Computed values

At the r²SCAN level, the (103) surface of Hf3Al7Si2 in I-4m2 shows a surface energy of 1.59 J/m2. At the perturbation theory (r2SCAN) level, CoTaSi in F-43m (temperature: 600, bands: hse06, carriers: holes, doping: 19) shows an electronic permittivity, as AMSET was given it of 18.0. According to HSEsol, Ge2Si in P43212 has a formation energy of 0.16 eV/atom. According to Meep, on r2SCAN+rVV10, AgIr2Te4 in P-3m1 has a wire-grid extinction ratio at 365 nm of 23.0 dB and a wire-grid transmittance at 365 nm of 65 %. According to r2SCAN+D4, the Bi3S4 (0001) surface in R-3m has a work function of 4.79 eV. According to r²SCAN, the half-Heusler NiMnAs (110) surface has a work function of 4.44 eV. According to the Boltzmann equation for a metal (r2SCAN, scaled by Ziman's formula, with PBEsol's spin-orbit correction), Hf2BTe in P63/mmc (spin-orbit: if heavy) has a phonon-limited resistivity at 77 K by Ziman's formula in r2SCAN, with any correction for spin-orbit coupling of 4.86 μΩ cm. At the strained cells' levels (r2SCAN, without spin-orbit coupling) level, Sr3LuBi3 in R3c shows an electrons' deformation potential of 2.2 eV. At the r2SCAN+rVV10 level, In3SeS3 in R3m shows a volume of 22.9 Å³/atom. At the r2SCAN+U level, Mg31CoO32 in R-3m shows a volume of 9.3 Å³/atom. At the r2SCAN+rVV10 level, fluorite-type copper dialuminide in Fm-3m shows a shear modulus of 63 GPa and a Young's modulus of 158 GPa. Measurements on CuAl2 (I4/mcm) find a shear modulus of 41.4 GPa (4.2 K, ultrasonic pulse-echo). Measurements on CuAl2 (body-centred tetragonal, I4/mcm) find a Young's modulus of 105 GPa. According to r2SCAN+rVV10, Ca2TlSbO6 in P21/c has a shear modulus of 59 GPa and a Young's modulus of 157 GPa. At the r²SCAN level, TaZrC2 in R-3m shows a spin polarisation of the current, negative for the minority spin of 0.00 %, a lowest plasma frequency of any direction of 6.06 eV, a highest plasma frequency of any direction of 6.60 eV, a resistivity times mean free path of 10.6 10⁻¹⁶ Ω m², a resistivity times mean free path, along the best axis of 9.6 10⁻¹⁶ Ω m² and a resistivity times mean free path, along the worst axis of 11.1 10⁻¹⁶ Ω m². At the r2SCAN+U with independent particles and r2SCAN+U's gap level, V4Ta2O9 in P-3c1 shows a spread of the onset of absorption between polarisations of 0.01 eV, an electronic permittivity by independent particles of 7.90, an absorption coefficient at 589 nm of 26.58 per μm and a limiting solar efficiency of a film 30 nm thick of 21.0 %. According to r2SCAN's bands with HSE06's correction to the gap (with spin-orbit coupling), Au3Y3Sb4 in I-43d (temperature: 600, carriers: holes, doping: 19) has a computed band gap with spin-orbit coupling of 0.88 eV. According to r²SCAN, HfZr3Mn4Fe16 in P-43m has a density of 7.90 g/cm³, an energy above competing phases of 4 meV/atom, a cohesive energy of 4.74 eV/atom and a states at Fermi level of 0.86 per eV per atom.